Calculated properties

Q: What does PBE+D3, Reuss's bound, as under hydrostatic pressure give for NbSe3 (P21/m)?
A: The bulk modulus is 48 GPa.

Task: estimate the B3LYP result for α-silver gallium oxide.
Answer: bulk modulus 143 GPa
In the lab, AgGaO2 (R-3m) shows a bulk modulus of 169 GPa (3-layer polytype, powder, synchrotron XRD to 9.7 GPa).

Task: estimate the OFR2 result for cubic SrF2 (Fm-3m).
Answer: bulk modulus 76 GPa
Experimentally, it has a bulk modulus of 69.1 GPa (isothermal, piston-cylinder compression).

Q: What does PET-MAD, Reuss's bound at 300 K, on a structure that the potential relaxed and DFT didn't give for hafnium tin carbide MAX phase (P6_3/mmc)?
A: The bulk modulus is 117 GPa.
Measurements on it find a bulk modulus of 169 GPa (MAX phase).

Task: estimate the BEEF-vdW, Reuss's bound, as under hydrostatic pressure result for strontianite (strontium carbonate).
Answer: bulk modulus 51 GPa
In experiments on SrCO3 (Pnma), the bulk modulus is 62 GPa (powder, high-pressure X-ray diffraction).

Task: estimate the BEEF-vdW result for zircon-type holmium phosphate.
Answer: bulk modulus 135 GPa
As measured, it has a bulk modulus of 152 GPa (zircon, single crystal, 300 K, high-pressure single-crystal XRD).

Q: What does LAK give for blue gold (AuIn2)?
A: The bulk modulus is 41 GPa.

Q: What does r²SCAN+D4 give for rock-salt ytterbium monosulfide?
A: The bulk modulus is 70 GPa.
As measured, it has a bulk modulus of 72 GPa.

Task: estimate the optB88-vdW result for zinc-blende ZnS.
Answer: bulk modulus 72 GPa
As measured, it has a bulk modulus of 76.6 GPa (β).

Task: estimate the vdW-DF-cx result for monazite-(Nd) (neodymium phosphate).
Answer: bulk modulus 125 GPa
Experimentally, it has a bulk modulus of 127 GPa (polycrystal).

Q: What does BEEF-vdW give for jacobsite (manganese ferrite)?
A: The bulk modulus is 143 GPa.
When it is measured, the bulk modulus is 185 GPa (spinel).

Task: estimate the r²SCAN+D3 result for monoclinic Cu6Sn5.
Answer: bulk modulus 100 GPa
When it is measured, the bulk modulus is 84.4 GPa (ultrasonic pulse-echo).

Q: What does optB88-vdW give for barium hexaboride (BaB6) (Pm-3m)?
A: The bulk modulus is 147 GPa.

Task: estimate the vdW-DF-cx result for delafossite cuprous chromite.
Answer: bulk modulus 157 GPa
In the lab, it shows a bulk modulus of 156.7 GPa (powder, high-pressure X-ray diffraction).

Task: estimate the revPBE+D3 result for cubic barium zirconate (Pm-3m).
Answer: bulk modulus 152 GPa

Q: What does vdW-DF3-opt2, Reuss's bound, as under hydrostatic pressure give for 1T-titanium diselenide?
A: The bulk modulus is 37 GPa.

Q: What does RPBE give for MAX-phase Ti2GeC?
A: The bulk modulus is 146 GPa.
In the lab, it shows a bulk modulus of 211 GPa (298 K, compression).

Q: What does HSE06+D3, on the crystal relaxed again in that, Reuss's bound, as under hydrostatic pressure give for matlockite-type lead fluorobromide (remark: relaxed again to a c axis 7% shorter than its ground state's)?
A: The bulk modulus is 49 GPa.

Task: estimate the revPBE+D3 result for L12 FeNi3.
Answer: bulk modulus 217 GPa

Task: estimate the optB86b-vdW result for rock-salt tantalum carbide.
Answer: bulk modulus 336 GPa
In the lab, it shows a bulk modulus of 330 GPa.

Task: estimate the r²SCAN+D4 result for lithium azide (LiN3) (C2/m).
Answer: bulk modulus 42 GPa
In experiments on LiN3 (C2/m), the bulk modulus is 19.1 GPa (equation of state).

Q: What does optB86b-vdW give for wurtzite copper hydride?
A: The bulk modulus is 113 GPa.
In experiments on CuH (P63mc), the bulk modulus is 72.5 GPa (298 K, DAC XRD compression).

Q: What does PBE0 give for nichromite (nickel chromite)?
A: The bulk modulus is 199 GPa.
When NiCr2O4 (I41/amd) is measured, the bulk modulus is 183 GPa (powder, 300 K, synchrotron XRD in helium-loaded diamond-anvil cell).

Task: estimate the BEEF-vdW result for orthorhombic osmium diboride.
Answer: bulk modulus 307 GPa
In experiments on it, the bulk modulus is 365 GPa.

Task: estimate the r²SCAN+D4 result for BaCrO4 (Pnma).
Answer: bulk modulus 57 GPa
Measurements on it find a bulk modulus of 53 GPa (high-pressure X-ray diffraction in methanol-ethanol).

Q: What does PBE0 give for strontium nitrate (Sr(NO3)2) (Pa-3)?
A: The bulk modulus is 31 GPa.
Experimentally, Sr(NO3)2 (Pa-3) has a bulk modulus of 33.66 GPa (293 K, from ultrasonic elastic constants).

Q: What does revPBE+D3 give for rutile FeF2 (P42/mnm) (remark: D3 may have made this false)?
A: The bulk modulus is 94 GPa.
Experimentally, FeF2 (P42/mnm) has a bulk modulus of 100 GPa.

Task: estimate the rev-vdW-DF2 result for CaPtO3 (Cmcm).
Answer: bulk modulus 159 GPa

Q: What does PBE0 give for chalcopyrite CuGaTe2 (I-42d)?
A: The bulk modulus is 53 GPa.
In the lab, it shows a bulk modulus of 44 GPa (chalcopyrite).

Q: What does r²SCAN, Reuss's bound, as under hydrostatic pressure give for bismuthinite (bismuth sulfide)?
A: The bulk modulus is 24 GPa.
As measured, it has a bulk modulus of 36.6 GPa.

Task: estimate the revPBE+D3 result for hcp Re (P63/mmc).
Answer: bulk modulus 392 GPa
Experiment gives Re (P63/mmc) a bulk modulus of 364.6 GPa (hcp, 298 K).

Q: What does LDA give for AlB2-type zirconium diboride (P6/mmm)?
A: The bulk modulus is 262 GPa.
Measurements on it find a bulk modulus of 218 GPa.